orthorhombic Ru2CaSrO6 [Imm2] / SevenNet-l3i5 (machine-learned potential) / volume: 12 Å3/atom
tetragonal Hg2STe [P4/mmm] / SevenNet-l3i5 (machine-learned potential) / volume: 26 Å3/atom
cubic AlCa2AsO6 [Fm-3m], at 6 GPa / PBEsol / volume: 10 Å3/atom
MnO [R-3m], -2% biaxial strain in the (0001) plane / PBE / volume: 11 Å3/atom; vs experiment: unstrained MnO (Fm-3m): volume 10.98 Å³/atom (diffraction)
monoclinic SnSi2O6 [C2], -0.8% (001) biaxial strain / revTPSS / volume: 14 Å3/atom
SnSiO4 [P21], +1% biaxial strain in the (001) plane / PBE / volume: 19 Å3/atom
rhombohedral Fe3Hf [R-3m] / r2SCAN+rVV10 / volume: 14 Å3/atom
monoclinic Cd3PbSe2Te2 [Pm], -1.6% (010) biaxial strain / PBE / volume: 35 Å3/atom
orthorhombic AlAuF4 [Cmmm] / SevenNet-0+D3(BJ) (machine-learned potential) / volume: 14 Å3/atom
hexagonal zinc germanium nitride [P-6m2] / r2SCAN+D3(BJ) / volume: 13 Å3/atom; vs experiment: ZnGeN2 (Pna21): volume 11.40 Å³/atom (diffraction)
rhombohedral BaTiO3 [R3m], -1% biaxial strain in the (0001) plane / rigid-ion Morse (force field) (remark: doubtful) / volume: 13 Å3/atom; vs experiment: unstrained BaTiO3 (R3m): volume 12.84 Å³/atom (diffraction)
trigonal Mg3HgS3Se [P3m1] / PET-OMat-S+D3(BJ) (machine-learned potential) / volume: 24 Å3/atom
In4BP3As2 [R3m] / PET-OMat-S (machine-learned potential) / volume: 25 Å3/atom
cubic Sn2Ag [Fm-3m] / PBE / volume: 26 Å3/atom
NaCl-type yttrium monoselenide / r2SCAN / volume: 24 Å3/atom; vs experiment: volume 23.19 Å³/atom (diffraction)
cubic Co3Mo [Pm-3m] / PBEsol / volume: 11 Å3/atom; vs experiment: Co3Mo (P63/mmc): volume 11.69 Å³/atom (diffraction)
BaVO2S [Pmm2] / PBEsol / volume: 17 Å3/atom
rhombohedral AlGa3O6 [R3] / PBE / volume: 10 Å3/atom
trigonal Ge2Ga2Te5 [P-3m1], +1.2% (0001) biaxial strain / LDA / volume: 26 Å3/atom
α-quartz silica / r2SCAN+D3(BJ)-ATM / volume: 12 Å3/atom; vs experiment: volume 12.62 Å³/atom (diffraction)
orthorhombic VZr11O24 [Pmm2], +1% (001) biaxial strain / CHGNet 0.3.0+D3(BJ) (machine-learned potential) / volume: 12 Å3/atom
orthorhombic SnGeO2S2 [Cmmm] / PBE / volume: 16 Å3/atom
orthorhombic rubidium graphite [Fddd], [010] axis strained uniaxially by -2.25% / PET-OMAD-S (machine-learned potential) / volume: 13 Å3/atom
hexagonal Cd4CuP3 [P-6m2], at 1 GPa / MACE-MPA-0 (machine-learned potential) / volume: 21 Å3/atom